First-principles data

| formula | symmetry | observed | functional | calculated electronic band gap from the ACBN0 pseudohybrid functional [eV] |
|---|---|---|---|---|
| zircon-type ScVO4 | I41/amd | optical gap 3.49 eV (77 K, lowest band of the luminescence excitation spectrum) | PBEsol with ACBN0's U's | 3.62 |
| monoclinic palladium selenite | No. 12 | PdSeO3 (P21/m): optical gap 2.71 eV (nanostructure, 2 layers, UV-vis absorption) | PBEsol with ACBN0's U's | 1.10 |